Calculations on In1 Mg1 Zr2 in P4/mmm with r2SCAN+SOC yield an electronic DOS in a window of about ±0.4 eV centered on the Fermi energy of 0.785 states/eV per atom.
With PET-OMat-S (machine-learned potential), we obtain for Al1 Pt2 in I4/mmm a formation energy per atom of -0.83 eV/atom. In experiments on Al1 Pt2 (Pmma), the formation enthalpy is -264 kJ/mol (quoted from the de Boer 1988 and Pretorius 1991 compilations).
Calculations on Cr2 Fe1 Ga1 in Immm with SevenNet-0 (machine-learned potential) yield a formation energy per atom of -0.10 eV/atom.
Calculations on F1 Sc1 Se1 in P4/nmm with DFT-LDA (remark: doubtful: it includes the strain energy of another functional's geometry) yield a formation energy per atom of -2.87 eV/atom.